| crystal | symmetry | case | method | remark | calculated electronic band gap [eV] | measured |
|---|---|---|---|---|---|---|
| Ga3In3Se5Te | Cm, No. 8 | nanosheet, N = 2 layers | PBE0@PBE | - | 2.44 | - |
| diphosphorus trisulfide | P-1, No. 2 | nanosheet, layer number N = 1 | PBE0@PBE | - | 3.95 | - |
| ordered Al0.75In0.25P0.5As0.5 | P1, No. 1 | - | RPBE | - | 1.58 | - |
| MgZnSe2 | - | (11-20) film, about 8 Å thick, with O for the outermost Se | DFT-PBEsol | - | 2.21 | - |
| ordered Hf0.25Zr0.75(0001) surface | P63/mmc, No. 194 | 10.2 Å thin film | DFT (LDA) | - | 0.00 | - |
| MoNbO8VW | Pmmm, No. 47 | - | PW91 | doubtful | 0.00 | - |
| GeSb2Se2Te2 | Cm, No. 8 | nanosheet, layer number N = 1 | DFT-HSE06 | - | 0.58 | - |
| In2GaSe2S | Cm | - | HSE06@PBE | - | 1.06 | - |
| CSi4(110) surface | C2/m, No. 12 | 9.5 Å thin film | DFT (LDA) | - | 0.00 | Si0.8C0.2 (alloy, amorphous): band gap = 2.0 eV (film, plasma-deposited from SiH4 and C2H4) |
| Zr-Nb compound ZrNb2 | Fmmm, No. 69 | (010) surface, 9.9 Å thin film | DFT-PBE | - | 0.00 | - |
| hafnium oxide(010) surface | P21212, No. 18 | 7.7 Å thin film | HSEsol | - | 3.18 | bulk HfO2 (monoclinic, P21/c): band gap = 5.8 eV |
| ordered InTe0.5Se0.25S0.25 | Cm, No. 8 | nanosheet, N = 2 layers | PBEsol+D3 | - | 0.73 | - |
| ordered ZnGeAs0.5P1.5 | C2, No. 5 | - | HSEsol | - | 1.64 | - |
| tungsten disulfide | P63/mmc, No. 194 | nanosheet, layer number N = 1 | rev-vdW-DF2 | - | 1.90 | WS2 (monolayer, P63/mmc): optical gap = 2.0 eV (monolayer, film, photoluminescence) |
| AuCuSn8 | C222 | (010) surface, 17.4 Å film | DFT-PBEsol | - | 0.00 | - |
| lanthanum bismuthide | - | (001) slab, thickness ≈ 10 Å, Y substituted for the outermost La | DFT-HSE06 | - | 0.00 | - |
| Hg3ZnSe2Te2 | Pm | - | HSE03 | doubtful: the step to a band edge, which was taken from another method's bands, may not hold here | 0.00 | - |
| MnFe2Co | P4mm | (110) surface, 3.9 Å film | DFT-PBEsol | - | 0.00 | - |
| PdNiSi2 | Pmc21 | (010) surface, 17.8 Å film | DFT-PBEsol | - | 0.00 | - |
| AuI | P42/ncm | sheet, 2 layers | r2SCAN+rVV10 | - | 1.75 | - |
| ordered CdS0.5Te0.5(11-20) surface | P3m1, No. 156 | 8.6 Å thin film | DFT (LDA) | - | 1.50 | - |
| AlInP2 | Cm | - | HSE03 | - | 2.25 | Al0.5In0.5P (alloy, F-43m): smallest direct gap = 2.61 eV (film, 6e+17 carriers per cm³, p-type cladding layer in laser structure, photoreflectance) |
| β-silicon nitride(0001) surface | - | 4.4 Å thin film | HSE06@PBE | - | 2.66 | bulk Si3N4 (amorphous): band gap = 5.0 eV (approximate value) |
| high quartz (silica) | - | - | DFT (LDA) | - | 5.42 | SiO2 (phase not stated): band gap = 9.0 eV (300 K) |
| gallium niobate(001) surface | C2/m, No. 12 | 12.6 Å thin film | DFT-PBEsol | - | 3.42 | - |
| hafnium tin sulfide (HfSnS4) | Imma, No. 74 | - | DFT-r2SCAN | - | 0.74 | - |
| AlIn2PSb2(010) surface | Imm2, No. 44 | 4.4 Å thin film | DFT-PBEsol | - | 0.59 | - |
| wurtzite aluminum phosphide | - | - | DFT-HSE06 | - | 2.69 | AlP (F-43m): band gap = 2.45 eV (300 K, indirect absorption edge) |
| ordered Mg0.875Zn0.125S0.75Se0.125Te0.125 | Cm, No. 8 | - | DFT-PBE | - | 1.59 | - |
| Y-Au-Sn compound YAuSn | - | (10-10) slab, with a thickness of about 8 Å | DFT-HSE06 | - | 0.00 | - |
| Al3NPAs | Imm2 | (010) surface, 7.4 Å film | HSE06@PBE | - | 1.52 | - |
| monoclinic Ba2BiO6Ta(010) surface | - | 9.0 Å thin film | DFT-PBEsol | - | 0.85 | Ba2BiO6Ta (R-3): band gap = 3.2 eV (film, 40 nm, optical absorption) |